DFT results

## CaCuO2 (P4/mmm), Cd substituting for Cu, 1 in 8
GGA-PBEsol results
density of states within about 0.4 eV of the Fermi energy: 0.158 states/eV per atom

## Ba2In5Al3 (P-4m2), neutral Al vacancy (4-fold site), 30-atom cell
GGA-PBEsol results
density of states within about 0.4 eV of the Fermi energy: 0.316 states/eV per atom

## NbTi2CN2 (#139), V_Ti[0] center, cell size N_atoms = 30
OFR2 results
density of states within about 0.4 eV of the Fermi energy: 0.322 states/eV per atom

## Ti2WHfO8 (#65), V_O[0] center (next to 2 Ti and 1 W), cell size N_atoms = 24
SG4 results
density of states within about 0.4 eV of the Fermi energy: 0.441 states/eV per atom

## Rh6HfSb (#123), V_Sb[0] center, cell size N_atoms = 32
r²SCAN results
density of states within about 0.4 eV of the Fermi energy: 0.776 states/eV per atom

## Rh9La3B2Ge (#164)
HSE results
density of states within about 0.4 eV of the Fermi energy: 0.434 states/eV per atom
G_Hill: 42.18 GPa
VRH Young's modulus: 116.5 GPa
elastic tensor component C11: 220.2 GPa
elastic tensor component C12: 128.8 GPa
elastic tensor component C13: 146.8 GPa

## ScAs (P63/mmc), neutral As interstitial, 32-atom cell
GGA-PBEsol results
density of states within about 0.4 eV of the Fermi energy: 0.247 states/eV per atom

## Nb3ScBa4O12 (#229), B_i[0] center, cell size N_atoms = 40
SCAN+rVV10 results
density of states within about 0.4 eV of the Fermi energy: 0.197 states/eV per atom

## VYbO4 (#141)
r²SCAN results
remark: doubtful: the run may have ended in a false, metastable or unconverged electronic or spin state
density of states within about 0.4 eV of the Fermi energy: 0.490 states/eV per atom
spin polarisation in the vicinity of the Fermi level: -99.24 %

## PdSr3 (#63), Ba_Sr center (14-fold site), 1 out of 18
r²SCAN results
density of states within about 0.4 eV of the Fermi energy: 0.695 states/eV per atom

## Zr3S4Te2 (P3m1), neutral Zr vacancy (site 3 of 3), 36-atom cell
DFT-LDA results
remark: doubtful: the cell, or its vacuum, may be too small for this result
density of states within about 0.4 eV of the Fermi energy: 0.243 states/eV per atom

## L21 Co2MnGe, Cr_Mn center, 25% Cr doping
r²SCAN results
density of states within about 0.4 eV of the Fermi energy: 0.371 states/eV per atom
spin polarisation in the vicinity of the Fermi level: 74.14 %
net spin magnetisation per cell: 19.02 μ_B
max. atomic spin moment ms: 3.265 μ_B

## Mn3Ir4Ga (Pmmm)
r²SCAN results
density of states within about 0.4 eV of the Fermi energy: 0.738 states/eV per atom
spin polarisation in the vicinity of the Fermi level: 26.74 %
max. atomic spin moment ms: 3.434 μ_B

## Pd7MgAs2Te2 (#139), Cl_Te center, 1 out of 4
N12 results
density of states within about 0.4 eV of the Fermi energy: 0.451 states/eV per atom

## AuBaP (#194), Sn_P center, 25% Sn doping
GGA-PBEsol results
density of states within about 0.4 eV of the Fermi energy: 0.273 states/eV per atom

## Sn6Ge9Si (Cm), neutral Sn interstitial, 32-atom cell
HSE results
density of states within about 0.4 eV of the Fermi energy: 0.082 states/eV per atom

## TaWS4 (P-6m2), Nb substituting for W, 1 in 4
r²SCAN+D3(BJ) results
density of states within about 0.4 eV of the Fermi energy: 0.435 states/eV per atom

## In3Au3Sb (#148)
HSE12s results
density of states within about 0.4 eV of the Fermi energy: 0.318 states/eV per atom

## Fe2SrP4 (#139), V_Sr[0] center, cell size N_atoms = 28
r²SCAN results
density of states within about 0.4 eV of the Fermi energy: 0.534 states/eV per atom

## Al6Cu3Ni2Pt (#42), Fe_Al center (next to 6 Al, 2 Cu, 4 Ni and 2 Pt), 1 out of 12
r²SCAN results
density of states within about 0.4 eV of the Fermi energy: 0.306 states/eV per atom
spin polarisation in the vicinity of the Fermi level: -17.82 %
net spin magnetisation per cell: 3.598 μ_B
max. atomic spin moment ms: 3.130 μ_B

## TiHfS3Se (#2), Zr_Hf center (site 1 of 2), 1 out of 4
rVV10 results
remark: doubtful: it relaxed to a cell whose proportions differ from the given one's by over 8%
density of states within about 0.4 eV of the Fermi energy: 0.191 states/eV per atom

## L21 AlCo2Nb
DFT-LDA results
density of states within about 0.4 eV of the Fermi energy: 0.764 states/eV per atom
spin polarisation in the vicinity of the Fermi level: -0.93 %
max. atomic spin moment ms: 0.780 μ_B
experiment: ordered moment 0.67 μB (for Co)

## AgPtNb6 (#200), Au_Ag center, 1 out of 4
HSE12 results
density of states within about 0.4 eV of the Fermi energy: 0.774 states/eV per atom

## InTi2N (#194), Ru_Ti center, 1 out of 16
r²SCAN results
density of states within about 0.4 eV of the Fermi energy: 0.514 states/eV per atom

## AlFe2Ba3O9 (#164)
DFT-LDA results
density of states within about 0.4 eV of the Fermi energy: 0.303 states/eV per atom
spin polarisation in the vicinity of the Fermi level: 6.15 %
max. atomic spin moment ms: 2.708 μ_B

## ZnRh3 (#194), H_i[0] center, cell size N_atoms = 24
vdW-DF3-opt1 results
density of states within about 0.4 eV of the Fermi energy: 1.177 states/eV per atom

## SnLa2Ge2 (#127), Sn_Ge[0] center, cell size N_atoms = 30
r²SCAN results
density of states within about 0.4 eV of the Fermi energy: 0.429 states/eV per atom

## TaSi2 (P3112), Pd substituting for Ta, 1 in 9
r²SCAN+rVV10 results
density of states within about 0.4 eV of the Fermi energy: 0.282 states/eV per atom

## Nb2Ta4HfC7 (#2), Hf_Nb[0] center, cell size N_atoms = 28
HISS results
density of states within about 0.4 eV of the Fermi energy: 0.222 states/eV per atom

## La2PTe (#166), V_Te[0] center, cell size N_atoms = 28
HSE results
density of states within about 0.4 eV of the Fermi energy: 0.420 states/eV per atom

## cubic SnNb3, Ta_Nb center, 1 out of 24
N12 results
remark: doubtful: the cells may differ in a second way, such as a distortion that only some of them made, so their differences needn't come from the stated change
density of states within about 0.4 eV of the Fermi energy: 1.153 states/eV per atom

## Fe4La3CaO12 (#6), La_Fe[0] center (site 2 of 2), cell size N_atoms = 40
HSE results
density of states within about 0.4 eV of the Fermi energy: 0.062 states/eV per atom
spin polarisation in the vicinity of the Fermi level: 100 %
net spin magnetisation per cell: 31 μ_B
max. atomic spin moment ms: 4.087 μ_B